Simulation summary

[PBE+D3(BJ)] ordered Ge0.25Si0.75O2 (space group Immm): theoretical lowest direct bandgap = 3.673 eV
[HSE06@PBE] alpha-gallium sesquioxide (space group R-3c): theoretical lowest direct bandgap = 4.139 eV; vs experiment: smallest direct gap 5.32 eV (corundum)
[HSE06@PBE] WMoS3Se (space group Pm), sheet, 1 layer: theoretical lowest direct bandgap = 2.343 eV
[r2SCAN+D4] AsIn6P2Sb3 (space group P31m), (10-10)-oriented surface, d_slab = 6.7 Å: theoretical lowest direct bandgap = 1.351 eV
[PBE0@PBE] ZnSiN2 (zinc silicon nitride) (space group P3m1), (11-20)-oriented surface, d_slab = 4.6 Å: theoretical lowest direct bandgap = 3.235 eV
[HSEsol] ordered PbSe0.75Te0.25 (space group C2/m): theoretical lowest direct bandgap = 0.733 eV
[HSE06+D3(BJ)] ordered In0.5Ga0.5S (space group P6_3mc), 2D sheet, number of layers: 4: theoretical lowest direct bandgap = 1.733 eV
[HSE06@PBE] 3R-molybdenum(IV) telluride: theoretical lowest direct bandgap = 1.623 eV; vs experiment: MoTe2 (P63/mmc): smallest direct gap 1.03 eV (room-temperature photoluminescence)
[HSE06@PBE] ordered Cd0.5Zn0.5Te (space group P3m1), (11-20)-oriented surface, d_slab = 4.5 Å: theoretical lowest direct bandgap = 3.118 eV
[PBE] cristobalite-like GeSe2 (space group I-42d): theoretical lowest direct bandgap = 1.718 eV; vs experiment: GeSe2 (P21/c): band gap 2.5 eV (crystalline)
[PBE+D3] hexagonal diamond (carbon), (0001)-oriented surface, 6.2 Å thick hydrogen-passivated film (remark: doubtful): theoretical lowest direct bandgap = 4.177 eV; vs experiment: bulk C (diamond, Fd-3m): smallest direct gap 7.4 eV (300 K)
[PBE+D3] orthorhombic caesium lead bromide, (010)-oriented surface, d_slab = 4.5 Å: theoretical lowest direct bandgap = 3.845 eV